First-principles data

Ru2NbN2 (space group R3m); PET-OMAD-S (machine-learned potential) (remark: doubtful: the cell's symmetry or starting geometry may have kept it from a lower structure); lowest optical phonon at the zone centre (negative if imaginary): -81.69 cm⁻¹
cubic HfZr (space group #221); SevenNet-l3i5 (machine-learned potential) (remark: without LO-TO splitting); top optical phonon: 108 cm⁻¹
orthorhombic FeNa2O4 (space group #63), -2.4% biaxial strain in the (001) plane, other dimensions held; PET-OMat-S (machine-learned potential); lowest optical phonon at the zone centre (negative if imaginary): -36.80 cm⁻¹
tetragonal GeMn6Zn (space group #123); PBEsol (remark: not the ground state); calculated band gap: 0.00 eV
GeTe, nanosheet; WC; ionization potential: 4.31 eV
cubic O3SnSr, at 2.5 GPa; r2SCAN; volume: 13.2 Å³ per atom [measured: O3SnSr (Pnma) at ambient pressure: volume = 13.07 Å³/atom (diffraction)]
hexagonal NbSSe (space group #187), +1.5% uniaxial strain along [1-100]; PBE+D3(BJ); energy relative to the unstrained cell: 1.771 meV/atom; uniaxial stress, positive in tension: 2.148 GPa
orthorhombic Br2HMgRb (space group #47); PBEsol; energy of formation: -1.24 eV per atom
orthorhombic F11GdTi2 (space group #72); PBE+U; volume: 13.7 Å³ per atom
trigonal Al5InSb6 (space group #157), -1.2% biaxial strain in the (10-10) plane; AM05; hole mass (harmonic mean over directions): 0.189 m_e; energy relative to the unstrained cell: 2.852 meV/atom; mean in-plane stress, positive in tension: -1.263 GPa
trigonal CdTe3Zn2 (space group #156), -1% uniaxial strain along [1-100]; PBE (remark: doubtful); mean electronic relative permittivity: 9.159; long-wavelength refractive index (mean over directions): 3.026
tetragonal C5HfNbTa3 (space group #107), +0.75% biaxial strain in the (100) plane; PBEsol; volume: 11.3 Å³ per atom
monoclinic AuIn3 (space group #12), -1.5% biaxial strain in the (001) plane; PBEsol (remark: doubtful); mean Fermi velocity: 9.698 10⁵ m/s; energy relative to the unstrained cell: 1.860 meV/atom
spinel MgO4Rh2; PBEsol; calculated band gap: 1.06 eV
trigonal S4Se4Sn3Zr (space group #156), +2.4% biaxial strain in the (0001) plane, other dimensions held; PBE+D3(BJ); mean distance to the nearest neighbour: 2.660 Å; shortest distance from S to its first shell of neighbours: 2.622 Å; longest distance from S to its first shell of neighbours: 2.630 Å
WMo (space group Cmme), +3% biaxial strain in the (100) plane; PBEsol; density of states within about 0.2 eV of the Fermi level: 0.559 states/eV per atom; mean Fermi velocity: 7.039 10⁵ m/s; mean in-plane stress, positive in tension: 15.51 GPa
hexagonal MnMoN2 (space group #187), +1% biaxial strain in the (11-20) plane; SevenNet-l3i5 (machine-learned potential); energy relative to the unstrained cell: 3.141 meV/atom; mean in-plane stress, positive in tension: 5.260 GPa
ZrTi3TaN5 (space group I4mm); RPBE; density of states within about 0.2 eV of the Fermi level: 0.400 states/eV per atom
monoclinic GeNiPt (space group #6), -1.6% biaxial strain in the (010) plane; PET-OMat-S (machine-learned potential); volume: 14.3 Å³ per atom
rhombohedral Li2NbO6Ta (space group #148), -1.2% uniaxial strain along [0001]; PBEsol; mean transverse strain: 0.390 %
Ti4ZnPbC2 (space group P-6m2), -3% uniaxial strain along [11-20], other dimensions held; PBE; energy relative to the unstrained cell: 12.18 meV/atom; uniaxial stress, positive in tension: -8.889 GPa
monoclinic NiPd2PtSi4 (space group #6), at 6 GPa; PBEsol; lattice constant a: 5.401 Å; lattice constant b: 3.435 Å; lattice constant c: 5.846 Å; density: 8.866 g/cm³; mean distance to the nearest neighbour: 2.355 Å; shortest distance from Pd to its first shell of neighbours: 2.385 Å
orthorhombic Mo2NbTa (space group #35); r2SCAN; density of states within about 0.2 eV of the Fermi level: 0.631 states/eV per atom; mean Fermi velocity: 6.205 10⁵ m/s
C15 ZrCr2 (space group Fd-3m); PBE; density of states within about 0.2 eV of the Fermi level: 0.663 states/eV per atom